crystal, symmetry, case, theory, remark, result, experiment
KMgH2(BH4), Cmcm, -, DFT-HSE06, -, computed energy gap 4.70 eV, -
ScNiC2, Amm2, (111) surface, the study of adsorption in HSE06+D4 (starting from r²SCAN's structures), -, HSE06+D4 adsorption energy of hydrogen -1.57 eV, -
Cs, Im-3m, (110) surface, r²SCAN+rVV10, -, surface energy per unit area 0.09 J/m2, -
V2O5 (001) surface, "P4/nmm, No. 129", -, DFT-r2SCAN, -, VBM depth below vacuum 7.89 eV, -
Sc5Ge3 (11-22) surface, "P63/mcm, No. 193", -, DFT-r2SCAN, -, surface energy per unit area 1.45 J/m2, -
Sc4O4N, "R-3m, No. 166", -, DFT-PBEsol, -, bulk elastic modulus 176 GPa, -
CaSn(BO3)2, R-3, -, "a hybrid's calculation of manganese's light (HSE06 ΔSCF on r²SCAN+U's structure, scaled to measurement)", -, luminescence energy of divalent manganese 2.34 eV, -
Y2CrO6, "P21/m, No. 11", -, DFT-r2SCAN, -, net magnetic moment μ 0.00 Bohr magnetons per atom, -
LiFeO2, "Cmc21, No. 36", -, DFT-HSE06, -, maximum local magnetic moment 4.03 μB; saturation magnetization 1.59 T, "LiFeO2 (tetragonal, I41/amd): ordered moment = 4.5 μB (for Fe, 77 K)"
Ga4Al2O9 (100) surface, "C2/m, No. 12", -, the study of adsorption in HSE06+D4 (starting from r²SCAN's structures), at this coverage, HSE06+D4 adsorption energy of hydrogen 1.71 eV, -
YSc3C3, "P213, No. 198", -, DFT-HSE06, -, computed lowest direct bandgap 1.16 eV; computed energy gap including spin-orbit interaction 1.15 eV, -
BaAs2N4 (100) surface, "I422, No. 97", -, "DD-RSH-CAM, as a correction to r²SCAN", -, DD-RSH-CAM ionization energy (IE) of the lowest-energy facet 7.29 eV; depth of the DD-RSH-CAM conduction band minimum below the vacuum level 2.23 eV, -